DFT results

HSE06@PBE run on HInO₂ (110) (Pmn2₁), d_slab = 13.6 Å finished: theoretical band gap Eg = 2.82 eV [experiment: HInO2 (Pmn21): optical gap = 3.7 eV (at an unstated temperature, by diffuse reflectance, on a powder)]